Gd2Ni7 (R-3m): theory against experiment

Volume
- calculated, r2SCAN: 13.91 Å³/atom
- measured: 14.26 Å³/atom (diffraction)